Computed values

We ran HSE06+D3(BJ) on trigonal HfSnS4 (P3m1, No. 156) and found that its calculated minimum direct band gap is 2.656 eV.
When monoclinic SnGe5S2Te4 (Cm, No. 8) is calculated with HISS+SOC, the calculated minimum direct band gap is 0.775 eV.
We ran DFT-HSE06 on tetragonal ZnTiN2 (I-42d, No. 122) and found that its calculated minimum direct band gap is 3.707 eV.
We ran vdW-DF2 on rhombohedral SrLaPSe (R3m, No. 160) (+1.6% biaxial (0001) strain at constant perpendicular cell length) and found that its calculated minimum direct band gap is 1.501 eV.
We ran evGW0@PBEsol on orthorhombic Sc2S2Te (Immm, No. 71) (biaxially strained by +1.5% in the (100) plane) and found that its calculated minimum direct band gap is 2.703 eV.
When rhombohedral LaH2Br (R-3m, No. 166) (under 6 GPa pressure) is calculated with r²SCAN+D3(BJ), the calculated minimum direct band gap is 3.251 eV.
We ran B1WC on orthorhombic S (Cmcm, No. 63) and found that its calculated minimum direct band gap is 2.223 eV.
When trigonal Hf2SnS4Se2 (P3m1, No. 156) is calculated with rVV10, the calculated minimum direct band gap is 1.157 eV.
When monoclinic SrTiP2O8 (C2/m, No. 12) is calculated with DFT-HSE06, the calculated minimum direct band gap is 4.351 eV.
We ran r²SCAN0 on trigonal Sb4Se4BrCl3 (P3m1, No. 156) (uniaxial strain ∥ [1-100]: -3.6%, transverse dimensions constant) and found that its calculated minimum direct band gap is 2.191 eV.
We ran DFT-HSE06 on KRbAl2Se4 (Pm) and found that its calculated minimum direct band gap is 3.760 eV.
We ran DFT (LDA) on Ga3AlN4 (R3m) (+1.6% uniaxial strain along [11-20]) and found that its calculated minimum direct band gap is 2.099 eV. In experiments on Ga3AlN4 (alloy, P63mc), the band gap is 3.95 eV (film, 106 nm, 300 K, spectroscopic ellipsometry).
When hexagonal RbCaCO3F (P-6m2, No. 187) is calculated with DFT-HSE06, the calculated minimum direct band gap is 6.138 eV.
When monoclinic PdB2O4 (C2/c, No. 15) (keeping the ZnB2O4 lattice) is calculated with DFT-HSE06 (remark: doubtful), the calculated minimum direct band gap is 1.482 eV.
When trigonal InGa3Te3S (P3m1, No. 156) (under 2 GPa pressure) is calculated with DD-PBE0, the calculated minimum direct band gap is 1.140 eV.
When cubic Fr2KYBr6 (Fm-3m, No. 225) is calculated with r²SCAN+SOC, the calculated minimum direct band gap is 4.768 eV.